First-principles data

MgPbSnS3 (P3m1) by PBEsol -> volume 22.4 Å³ per atom
AgCuHgSnSe4 (I-4) by r2SCAN -> volume 26.3 Å³ per atom
AgPbAlTe$_{3}$ (Cm, no. 8) by r2SCAN+rVV10 -> volume 33.8 Å³ per atom
WSTe (F$\bar{4}$3m, no. 216) by mBEEF -> volume 22.4 Å³ per atom
ordered ZnS$_{0.25}$Se$_{0.75}$ (P$\bar{4}$3m, no. 215), at a pressure of 6 GPa by PBEsol -> volume 20.0 Å³ per atom
CdHg$_{4}$Se$_{3}$Te$_{2}$ (Imm2, no. 44) by HSE06 -> volume 31.7 Å³ per atom
Ba$_{3}$CoN$_{2}$O (P4/mmm, no. 123) by HSE06 -> volume 21.8 Å³ per atom
InGa$_{5}$P$_{3}$Sb$_{3}$ (P3m1, no. 156), at a pressure of 3 GPa by PET-MAD-S 1.6+D3(BJ) (machine-learned potential) -> volume 23.8 Å³ per atom
Ge$_{3}$S$_{2}$Se$_{4}$ (P$\bar{3}$m1, no. 164) by rVV10 -> volume 22.6 Å³ per atom
ordered Ge$_{0.25}$Si$_{0.75}$ (R3m, no. 160) by PBEsol -> volume 20.6 Å³ per atom
La$_{4}$Al$_{3}$PtGe$_{4}$ (C2, no. 5) by r2SCAN -> volume 23.6 Å³ per atom
Cd$_{4}$Hg$_{3}$S$_{6}$Se (R3m, no. 160) by PET-MAD-S 1.6+D3(BJ) (machine-learned potential) -> volume 25.8 Å³ per atom
Mg$_{2}$CdZnTe$_{3}$Se (Pmm2, no. 25) by PBEsol+U -> volume 30.1 Å³ per atom
pyrite-type GeN$_{2}$ by optB88-vdW -> volume 9.1 Å³ per atom
Si$_{2}$S$_{3}$ (R$\bar{3}$m, no. 166) by rev-vdW-DF2 -> volume 17.4 Å³ per atom
HfSnS2Se2 (P-3m1) by rVV10 (remark: doubtful: it relaxed to a cell whose proportions differ from the given one's by over 8%) -> volume 24.6 Å³ per atom
TaZn (P4/mmm, no. 123) by PBEsol -> volume 15.5 Å³ per atom
YNbO4 (P2/c) by CHGNet 0.3.0 (machine-learned potential) -> volume 12.7 Å³ per atom [expt.: YNbO4 (C2/c): volume = 12.22 Å³/atom (diffraction)]
CdCN$_{2}$ (R$\bar{3}$m, no. 166), (11$\bar{2}$0) biaxial strain, ε = -1.5% by PBEsol -> volume 13.0 Å³ per atom [expt.: unstrained CdCN2 (R-3m): volume = 13.10 Å³/atom (diffraction)]
TaNb$_{2}$RuN$_{4}$ (Pmm2, no. 25) by r2SCAN -> volume 10.6 Å³ per atom
antiperovskite Mg$_{3}$NSb, at a pressure of 10 GPa by r2SCAN -> volume 14.9 Å³ per atom
BaAl$_{2}$Si$_{2}$O$_{8}$ (P$\bar{3}$, no. 147) by rigid-ion Morse (force field) -> volume 14.3 Å³ per atom [expt.: BaAl2Si2O8 (P21/c): volume = 14.35 Å³/atom (diffraction)]
ordered Mg$_{0.5}$Zn$_{0.5}$O (P4/nmm, no. 129), superlattice, 4/4 stacking by optB88-vdW -> volume 9.9 Å³ per atom
Zr$_{2}$AlSiGe (Imm2, no. 44) by r2SCAN -> volume 17.7 Å³ per atom